Q: What does r2SCAN+rVV10 give for RbIr4In6 (space group P-6m2)?
A: The volume is 20.7 Å³ per atom.

Task: estimate the r2SCAN+rVV10 result for orthorhombic Sr-Au compound SrAu (space group Cmcm).
Answer: volume 28.8 Å³ per atom
As measured, SrAu (P21/m) has a volume of 29.10 Å³/atom (diffraction).